Simulation summary

When Ru₂PdPt₆Pb (I4/mmm, No. 139) is calculated with r²SCAN, the formation energy is -0.04 eV/atom.
When Pb₂ZnOsO₆ (C2/m, No. 12) is calculated with r²SCAN, the largest atomic moment is 0.95 μB, the magnetisation is 0.19 T, the size of the spin polarisation at Fermi level is 100 % and the lead of parallel spins over the best other order is 28 meV per magnetic atom.
When La₂(CN₂)₃ (C2/m, No. 12) is calculated with GGA-PBE, the magnetic moment is 0.00 μB/atom.
When K₂NaGaAs₂ (Ibam, No. 72) is calculated with HSE, the theoretical band gap is 1.61 eV.
When LiCr₂F₆ (Pc, No. 7) is calculated with r²SCAN+U, the theoretical least direct gap is 1.03 eV.
We ran r²SCAN+U+rVV10 on Mg5Ni2O6(OH)2 (I4/mmm) and found that its density is 4.14 g/cm³ and its energy above competing phases is 92 meV/atom.
When Li₃AlP₂ (Ibam, No. 72) is calculated with the Wannier-Mott model (on r²SCAN's masses and permittivity), the theoretical binding energy of the exciton that the optical gap counts is 0.09 eV.
When Mn₂IrPt (I4/mmm, No. 139) is calculated with GGA-PBE, the volume is 14.0 Å³/atom.
We ran HSE on NaSrP (F4̄3m, No. 216) and found that its theoretical band gap is 2.33 eV.
When As4S4·2H2O (P1) is calculated with r²SCAN+D4, the volume is 18.7 Å³/atom.
We ran r²SCAN on FeBe₃ (P3m1, No. 156) and found that its bulk modulus is 127 GPa.
When Gd2Ge2WSiO12 (P312) is calculated with r²SCAN+U, the theoretical band gap is 2.19 eV.
When Zr2Be2S (P-6m2) is calculated with r²SCAN, the theoretical band gap is 0.00 eV.
When barium tantalum oxynitride (Pmc2₁, No. 26) is calculated with GGA-PBE, the magnetic moment is 0.00 μB/atom.
When Rb2Ba2V3F12 (R-3) is calculated with r²SCAN+rVV10 (remark: the magnetic order is undecided), the magnetic moment is 0.16 μB/atom.
When Re₆OsPd (P6̄m2, No. 187) is calculated with r²SCAN, the bulk modulus is 366 GPa.
When MnTa2O6 (P-31m) is calculated with r²SCAN+U, the formation energy is -2.94 eV/atom.
When NbSe₂I₂ (P1̄, No. 2) is calculated with r²SCAN+rVV10, the formation energy is -0.68 eV/atom.
We ran r²SCAN+rVV10 on BaAuF (P4/nmm, No. 129) and found that its volume is 23.8 Å³/atom.
When Au₂HfIn (Fm3̄m, No. 225) is calculated with r²SCAN, the bulk modulus is 145 GPa.
We ran r²SCAN on EuCuIn₄ (Cmcm, No. 63) and found that its volume is 23.5 Å³/atom. As measured, EuCuIn4 (Cmcm) has a volume of 23.38 Å³/atom (diffraction).
We ran r²SCAN on Ti₆O₁₁ (C2/m, No. 12) (remark: the magnetic order is undecided) and found that its magnetic moment is 0.12 μB/atom.
When Cs₃ZrAs₂ (Ibam, No. 72) is calculated with r²SCAN+rVV10, the density is 4.46 g/cm³, the energy above competing phases is 58 meV/atom, the cohesive energy is 3.13 eV/atom and the states at Fermi level is 0.13 per eV per atom.
When AgSbF₈ (C2/m, No. 12) is calculated with HSE, the theoretical band gap is 2.86 eV.
When Mn₂NiCu₂ (I4/mmm, No. 139) is calculated with r²SCAN, the volume is 12.6 Å³/atom.
We ran r²SCAN on AgZn₂AlTe₄ (I4̄2m, No. 121) and found that its volume is 29.6 Å³/atom.
We ran r²SCAN on AcNi₄Pb (Cmmm, No. 65) and found that its formation energy is -0.11 eV/atom.
We ran r²SCAN on Cu₃MnTe₄ (P4̄3m, No. 215) (remark: the magnetic order is undecided) and found that its largest atomic moment is 3.78 μB, its magnetisation is 0.16 T, its size of the spin polarisation at Fermi level is 8 % and its lead of parallel spins over the best other order is 7 meV per magnetic atom.
When EuSbO₄ (C2/c, No. 15) is calculated with r²SCAN, the volume is 12.6 Å³/atom.
We ran r²SCAN on RhPtCu2Zn4 (I4/mmm) and found that its formation energy is -0.34 eV/atom.
We ran r²SCAN+rVV10 on RbSr₂Br₄Cl (I4/mcm, No. 140) and found that its formation energy is -2.41 eV/atom.
We ran GGA-PBE on Be₄Ni₂N₃ (P3̄m1, No. 164) and found that its shear modulus is 117 GPa and its Young's modulus is 290 GPa.